First-principles data

1. TaWMoP3 (P3m1), S substituting for P (next to 3 Ta and 3 W), 1 in 12: PBEsol density of states within about 0.4 eV of the Fermi level 0.437 states/eV per atom
2. CrOCl (chromium(III) oxide chloride), neutral Vac_O in a sheet, vs. pure elements, 24 atoms/cell: LDA formation energy 5.25 eV
3. Ta4WC5 (C2/m): PBEsol density of states within about 0.4 eV of the Fermi level 0.352 states/eV per atom
4. 4H-zinc(II) sulfide (P63mc, hexagonal), Sb_Zn (site 1 of 2), on 1 of 16 sublattice sites: PBE net spin moment of the cell 0.941 μB, largest spin moment on one atom 0.235 μB
5. WMoS2Se2 (Cm, monoclinic), freestanding sheet, 2 layers thick: HSE06@PBE calculated band gap 1.63 eV [lab value: WMoS2Se2 (alloy, P63/mmc): optical gap 1.74 eV (nanostructure, UV-Vis absorbance)]
6. ThCd2 (P6/mmm, hexagonal): r2SCAN+SOC density of states within about 0.2 eV of the Fermi level 0.763 states/eV per atom, mean Fermi velocity 4.730 10⁵ m/s
7. SrZrTe6 (Amm2, orthorhombic), freestanding sheet, 1-layer-thick film: PBE+D3(BJ) mean distance to the nearest neighbour 3.070 Å, height between the outermost atoms 9.168 Å, lattice constant a 4.304 Å
8. GaAl3N4 (P-43m): PBE0@PBE calculated widest gap near the Fermi level 5.298 eV, calculated gap between filled and empty levels 5.298 eV [lab value: Al0.75Ga0.25N (alloy, wurtzite, P63mc): band gap 5.25 eV (film, 300 K, deep-UV photoluminescence)]
9. LiZrNbCu (010) (Pmm2, orthorhombic), 15.2 Å thick: PBE density of states within about 0.2 eV of the Fermi level 0.920 states/eV per atom
10. TiSnSe4 (110) (Imma, orthorhombic), 7.8 Å thick: PBEsol electron affinity 5.47 eV
11. BiF3 (Pnma), (010) surface, 10.8 Å film: PBE+D3 electron affinity 3.95 eV
12. PtNiSi2 (110) (P4mm, tetragonal), 9.2 Å thick: PBE (remark: doubtful: it includes the strain energy of another functional's geometry) surface energy 0.63 J/m2
13. CuAl3 (R-3m), (010) surface, 7.0 Å film: r2SCAN (remark: doubtful) density of states within about 0.2 eV of the Fermi level 0.327 states/eV per atom
14. Y2TeO6 (R-3, rhombohedral), neutral Vac_Y, vs. pure elements, 36 atoms/cell: PBE (remark: doubtful: it includes the strain energy of another functional's geometry) formation energy 12.97 eV
15. Ga3Al3As5Sb (P3m1), neutral Al interstitial, 36-atom cell, from the pure elements: MACE-MPA-0+D3(BJ) (machine-learned potential) formation energy 1.68 eV
16. Ti4CN3 (11-20) (R-3m, rhombohedral), 6.0 Å thick: r2SCAN surface energy 3.20 J/m2